{"compound": "ordered Ga0.25In0.75As", "space_group": "P2/m", "system": "at 1.5 GPa", "method": "GGA-PBEsol", "remark": "without LO-TO splitting", "highest zone-center phonon [cm⁻¹]": 197}
{"compound": "HfSn4S6Se4", "space_group": "P3m1", "system": "-0.75% biaxial strain in the (0001) plane", "method": "rVV10", "computed smallest direct gap [eV]": 0.624}
{"compound": "Ti2Hf2N4SO", "space_group": "Amm2", "method": "HSE", "computed band gap [eV]": 1.64}
{"compound": "wurtzite GaAs", "space_group": "P63mc", "system": "-0.5% biaxial strain in the (11-20) plane", "experiment": "unstrained GaAs (F-43m): volume 22.59 Å³/atom (diffraction)", "method": "bond-order (force field)", "volume [Å³ per atom]": 22.6}
{"compound": "FeLuSr2O6", "space_group": "Fm-3m", "method": "r²SCAN", "remark": "not the ground state", "lowest optical phonon at the zone centre (negative if imaginary) [cm⁻¹]": -109.0}
{"compound": "Zn6CuMn", "space_group": "P4/mmm", "system": "-2% biaxial strain in the (001) plane", "method": "r²SCAN", "remark": "without LO-TO splitting", "highest zone-center phonon [cm⁻¹]": 223}
{"compound": "Zn3BeS4", "space_group": "I-42m", "method": "PBEsol+D3", "electron effective mass [electron masses]": 0.21}
{"compound": "In3CuBa", "space_group": "Pm-3m", "method": "GGA-PBEsol", "density of states within about 0.2 eV of the Fermi level [states/eV per atom]": 0.677, "shear modulus (Hill average) [GPa]": 9.52, "Young's modulus (Hill average) [GPa]": 26.65, "elastic constant C11 [GPa]": 77.63, "elastic constant C12 [GPa]": 27.15, "elastic constant C44 [GPa]": 4.27}
{"compound": "WVNbTi", "space_group": "F-43m", "system": "at 6 GPa", "method": "MACE-MPA-0 (machine-learned potential)", "volume [Å³ per atom]": 15.5}
{"compound": "Li2Cs2SSe", "space_group": "P4mm", "method": "WC", "formation energy [eV per atom]": -1.37}
{"compound": "Al2GaN3", "space_group": "Immm", "system": "-0.75% biaxial strain in the (010) plane", "method": "r²SCAN", "volume [Å³ per atom]": 8.6}
{"compound": "ordered KBr0.2I0.8", "space_group": "I4/mmm", "method": "DFT-LDA", "hole mass (harmonic mean over directions) [m_e]": 1.169}
{"compound": "SnPd5", "space_group": "C2", "method": "GGA-PBEsol", "remark": "doubtful: it relaxed to a cell whose proportions differ from the given one's by over 8%; without LO-TO splitting", "highest zone-center phonon [cm⁻¹]": 211}
{"compound": "SrCaNF", "space_group": "R3m", "method": "HSEsol", "computed smallest direct gap [eV]": 2.615}
{"compound": "HfSc2MgO6", "space_group": "R-3", "method": "GGA-PBEsol", "electron effective mass [electron masses]": 2.50}
{"compound": "ordered Cd0.75Zn0.25Se", "space_group": "P-4m2", "method": "GGA-PBEsol", "remark": "doubtful: two programs disagree under PBEsol", "mean electronic relative permittivity": 9.062, "long-wavelength refractive index (mean over directions)": 3.010}
{"compound": "HfNbW2C4", "space_group": "Cmmm", "method": "r²SCAN", "formation energy [eV per atom]": -0.36}
{"compound": "Mg2C", "space_group": "Fm-3m", "system": "+1.5% biaxial strain in the (001) plane", "method": "HSE", "remark": "without LO-TO splitting", "highest zone-center phonon [cm⁻¹]": 395}
{"compound": "Mg2Cd3SeTe4", "space_group": "I-4m2", "method": "r²SCAN", "hole mass (harmonic mean over directions) [m_e]": 0.341}
{"compound": "Th2NAsO", "space_group": "P3m1", "system": "+1.5% biaxial strain in the (0001) plane, other dimensions held", "method": "r²SCAN+D3(BJ)-ATM", "static dielectric constant": 26.4}
{"compound": "Ag2InAu", "space_group": "P4/mmm", "system": "on the lattice of AuInSn2", "method": "MS2", "density of states within about 0.2 eV of the Fermi level [states/eV per atom]": 0.370}
{"compound": "Ta5Pb", "space_group": "Cmmm", "method": "DFT-LDA", "density of states within about 0.2 eV of the Fermi level [states/eV per atom]": 0.764}
{"compound": "B5N4Sb", "space_group": "Imm2", "method": "r²SCAN", "formation energy [eV per atom]": -0.28}
{"compound": "SnPdTi", "space_group": "P6_3/mmc", "method": "HSE12", "density of states within about 0.2 eV of the Fermi level [states/eV per atom]": 0.525}